Calculated properties

| Formula | Symmetry | System | Theory | Volume [Å^3/atom] | expt. |
|---|---|---|---|---|---|
| rhombohedral ScCuOTe | R3̄m | - | SevenNet-0 (machine-learned potential) | 17.4 | - |
| tetragonal CuAgB₂S₄ | I4̄ | - | PET-MAD-S 1.6 (machine-learned potential) | 15.2 | - |
| rhombohedral MnAgCu₂ | R3̄m | at p = 15 GPa | r²SCAN | 12.6 | - |
| orthorhombic Au₇Cu | Fmmm | - | PET-OMat-S (machine-learned potential) | 17.3 | - |
| rhombohedral ordered Hg₀.₂Zn₀.₈Te | R3m | -1% [0001] uniaxial strain | PET-MAD-S 1.6 (machine-learned potential) | 29.7 | - |
| monoclinic silicon | C2/m | - | BEEF-vdW | 21.7 | Si (Fd-3m): volume 20.02 Å³/atom (diffraction) |
| rhombohedral Ga₆AlP₆As | R3m | at p = 2 GPa | GFN1-xTB (tight binding) | 21.9 | - |
| monoclinic ordered Ba₀.₅Ca₀.₅Al₂O₄ | Pm | -1.5% (100) biaxial strain | HSE | 11.0 | - |
| SrCu5Te6 | C2/m | - | r²SCAN | 25.4 | - |
| rhombohedral Ga₅N₂PAs₂ | R3m | -1.6% (0001) biaxial strain | r²SCAN | 17.1 | - |
| trigonal NbCr₃Al₂C₂ | P3m1 | -1% (0001) biaxial strain | HISS | 11.3 | - |
| tetragonal indium(III) telluride | I4₁md | - | r²SCAN | 42.4 | In2Te3 (F-43m): volume 35.18 Å³/atom (diffraction) |
| monoclinic As₂SO₂ | C2 | +1.5% (001) biaxial strain | PET-MAD-S 1.6+D3(BJ) (machine-learned potential) | 19.8 | - |
| trigonal Ti₃NbSe₈ | P3̄m1 | - | rev-vdW-DF2 | 21.5 | - |
| tetragonal ZrRu₅Si₄ | P4/mmm | - | GGA-PBEsol | 13.2 | - |
| rhombohedral gallium(II) sulfide | R3̄m | - | r²SCAN+D3(BJ) | 21.5 | GaS (P63/mmc): volume 21.57 Å³/atom (diffraction) |
| KBaTa2O6 | Fm-3m | - | r²SCAN | 13.3 | - |
| cubic Ba₂IrPtO₆ | Fm3̄m | - | mBEEF | 13.4 | - |
| orthorhombic MgCrCo₂B₄ | Pmmm | - | GGA-PBEsol | 8.8 | - |
| rhombohedral sodium chromate | R3̄ | -1% (0001) biaxial strain | DFT-LDA | 13.8 | unstrained Na2CrO4 (Cmcm): volume 13.84 Å³/atom (diffraction) |
| triclinic C₄N₅Se₃ | P1̄ | - | r²SCAN+rVV10 | 14.4 | - |
| trigonal ordered LaPdZn₀.₅Cd₀.₅ | P3̄m1 | - | MACE-MPA-0 (machine-learned potential) | 23.9 | - |
| orthorhombic V₂Pt₃ | Cmcm | - | HSE03 | 14.1 | - |
| trigonal HgZn₅S₅Se | P3m1 | - | PET-MAD-S 1.6 (machine-learned potential) | 21.1 | - |